First-principles data

## Hf₂CN [P6̄m2]
PET-MAD-S 1.6 (machine-learned potential) results
volume: 12.1 Å³ per atom

## InBr [Cmcm]
PBEsol results
volume: 30.3 Å³ per atom
observed: volume = 32.67 Å³/atom (diffraction)

## GaAlNAs [P3m1]
PBEsol results
volume: 16.5 Å³ per atom

## Ca₂SrMgSi₂ [P2₁/c], SL with (m, n) = (2, 2)
PET-OMat-S+D3(BJ) (machine-learned potential) results
volume: 25.7 Å³ per atom

## WFe2Al [Fm-3m]
PET-OMat-S (machine-learned potential) results
volume: 12.5 Å³ per atom

## Fe₂CoAu [Pmmm]
PET-OMat-S (machine-learned potential) results
volume: 13.2 Å³ per atom

## MnFeCo₂Ni₂ [P4mm], SL with (m, n) = (1, 1)
MEAM (force field) results
volume: 11.4 Å³ per atom

## NbW [P4/nmm], SL with (m, n) = (4, 4)
MACE-MPA-0 (machine-learned potential) results
volume: 17.1 Å³ per atom

## TaMoSe2S2 [P3m1], 4 + 4 superlattice
rev-vdW-DF2 results
volume: 19.9 Å³ per atom

## Ge₄S₃Se₄Te [P3m1]
r2SCAN+D3(BJ) results
volume: 22.2 Å³ per atom

## Cs₂CdPbBr₆ [P4/mmm], SL with (m, n) = (1, 1)
r2SCAN results
volume: 38.2 Å³ per atom

## Al2LaSbO6 [P4/mmm], 2 + 2 superlattice
PBEsol+D3(BJ) results
volume: 10.3 Å³ per atom

## LiAl3 [I4/mmm]
PET-MAD-S 1.6 (machine-learned potential) results
volume: 16.0 Å³ per atom

## cubic perovskite CsPbCl₃
PET-OMat-S (machine-learned potential) results
volume: 37.7 Å³ per atom
observed: volume = 35.22 Å³/atom (diffraction)

## Ti [Fm3̄m]
EAM (force field) results
volume: 17.8 Å³ per atom
observed: Ti (P63/mmc): volume = 17.64 Å³/atom (diffraction)

## TaNbCN [Pmm2], SL with (m, n) = (1, 1)
LDA results
volume: 10.9 Å³ per atom

## CuCoNiGe2 [Pm], 4 + 4 superlattice
SevenNet-l3i5 (machine-learned potential) results
volume: 13.0 Å³ per atom

## Ag₃Au₃InSn [P6̄m2], SL with (m, n) = (3, 3)
PBEsol results
volume: 18.1 Å³ per atom

## FeCoPdNi [Pmmm]
SevenNet-l3i5 (machine-learned potential) results
volume: 12.3 Å³ per atom

## MgGeO3 [Cm]
rigid-ion Morse (force field) results
volume: 10.9 Å³ per atom
observed: MgGeO3 (C2/c): volume = 10.88 Å³/atom (293 K, diffraction)

## CoNiGe₄ [R3̄m]
r2SCAN results
volume: 14.9 Å³ per atom

## TaNbSi₂C₄ [P3m1], SL with (m, n) = (2, 2)
PET-OMAD-S (machine-learned potential) results
volume: 12.2 Å³ per atom

## CoPtNi₂Cu₂ [P3m1], SL with (m, n) = (1, 1)
EAM (force field) results
volume: 11.8 Å³ per atom

## VO₂(R)
PBEsol results
volume: 9.7 Å³ per atom
observed: volume = 9.77 Å³/atom (diffraction)

## FeCoNi [P3m1]
PET-OMat-S (machine-learned potential) results
volume: 11.1 Å³ per atom

## HfZrNb₂Se₈ [P2/m]
r2SCAN+D3(BJ) results
volume: 23.4 Å³ per atom

## NaLiSb₂Se₄ [Pmm2], SL with (m, n) = (3, 3)
MACE-MPA-0 (machine-learned potential) results
volume: 25.3 Å³ per atom

## LaSiGe [P2/c], SL with (m, n) = (2, 2)
PBE results
volume: 23.0 Å³ per atom

## Fe₂MnCoPd₂Ni₂ [Pmmm], SL with (m, n) = (2, 2)
MACE-MPA-0 (machine-learned potential) results
volume: 12.8 Å³ per atom

## TaMoN₂ [P6̄m2]
PET-OMat-S (machine-learned potential) results
volume: 10.6 Å³ per atom

## Sc4AlInN6 [Pmmm], 1 + 1 superlattice
PET-OMAD-S (machine-learned potential) results
volume: 11.0 Å³ per atom

## Mg2Zn2SSeTe2 [P4mm], 1 + 1 superlattice
LDA results
volume: 21.2 Å³ per atom